Computed values

compound, symmetry, system, theory, remark, calculated E_g^dir [eV], lab value
zinc blende beryllium sulfide, F-43m, -, PBE0, -, 7.53, -
CaCl2-type CaBr2, Pnnm, -, vdW-DF3-opt2, -, 4.44, -
rhombohedral silver tantalate, R3c, -, HSE, -, 3.61, -
Pb2NbO2(SeO3)2Cl, P21, on the r2SCAN structure, QSGW, -, 5.21, -
pyrite-type ruthenium diselenide, -, -, r²SCAN, -, 0.81, -
K3Nb2AsSe11, Cc, on the r2SCAN+rVV10 structure, B3LYP, -, 2.41, -
orthorhombic alpha-copper(I) thiocyanate, -, based on the r2SCAN crystal structure, HLE17, -, 3.17, "CuSCN (rhombohedral beta-CuSCN, R3m): smallest direct gap = 3.84 eV (film, UV-vis absorption)"
CsBi3Se5, Pnma, -, HSE, -, 1.65, -
malayaite (CaSnSiO5), -, -, rev-vdW-DF2, -, 3.42, -
monoclinic lanthanum phosphate, -, based on the r2SCAN crystal structure, TASK, -, 6.04, band gap = 8.7 eV
chalcopyrite silver aluminum sulfide, I-42d, based on the r2SCAN crystal structure, HSE, -, 3.16, band gap = 3.13 eV (chalcopyrite)
NiPS3, C2/m, -, B3LYP, it relaxed far from the starting structure, 3.19, "optical gap = 1.8 eV (roughly, the onset of absorption above weak d–d peaks, between 10 and 400 K, by spectroscopic ellipsometry, on a single crystal)"
KNb3O8, Cmcm, on the r2SCAN structure, HSE, -, 4.26, -
NaB3O5, P21/c, -, PBE0, -, 7.80, -
chalcopyrite cadmium tin phosphide, I-42d, -, r2SCANh, -, 1.28, "band gap = 1.17 eV (chalcopyrite, direct, lowest interband transition A)"
sodium metaborate (NaBO2), R-3c, -, rev-vdW-DF2, -, 4.21, -
aluminum oxyhydroxide (AlO(OH)), Pmn21, -, HSEsol, -, 8.10, -
chalcopyrite zinc germanium arsenide, -, based on the r2SCAN crystal structure, an optimally tuned hybrid with spin-orbit coupling, -, 0.90, "band gap = 1.15 eV (chalcopyrite, at Γ)"
NaInTe2, I4/mcm, on the r2SCAN+rVV10 structure, HISS, -, 1.81, -
thallium tetrathiophosphate (Tl3PS4), Pnma, -, r2SCAN0, -, 3.83, "band gap = 2.2 eV (from P K emission and absorption edges, error 0.3 eV, X-ray emission and absorption)"
monoclinic tungsten trioxide, P21/c, based on the r2SCAN crystal structure, LC-ωPBE, -, 8.18, "smallest direct gap = 3.5 eV (direct optical gap, photoelectrochemical)"
α-InCl, P213, on the r2SCAN+rVV10 structure, r2SCANh, -, 2.74, -
tenorite (cupric oxide), -, -, HSE06+D3, -, 3.07, -
Pb7O4(BO3)Br3, C2/c, -, r2SCAN+D4, -, 2.30, -
antimony sulfobromide (SbSBr), Pnma, after r2SCAN+rVV10 structural relaxation, LC-ωPBE, -, 7.02, band gap = 2.22 eV (SbSI type)
B2 cesium auride, -, -, BLYP, -, 2.21, -
spinel zinc ferrite, -, -, r2SCAN0, -, 4.24, "smallest direct gap = 2.3 eV (spinel, optical)"
lanthanum copper oxysulfide (LaCuOS), P4/nmm, -, LDA, -, 1.47, band gap = 3.1 eV (298 K)
corundum-type Ti2O3, R-3c, -, r2SCAN0, -, 2.79, -
dysprosium oxide (Dy2O3), Ia-3, based on the r2SCAN crystal structure, G₀W₀@HSE06, 4f levels left out, 6.51, band gap = 5.0 eV
Li2In2GeSe6, Cc, -, HSE06+D3, -, 2.09, band gap = 2.3 eV (powder)
wittichenite (BiCu3S3), -, based on the r2SCAN crystal structure, DD-RSH-CAM with spin-orbit coupling, -, 1.78, "BiCu3S3 (P212121): smallest direct gap = 1.18 eV (film, 80 K, optical absorption onset)"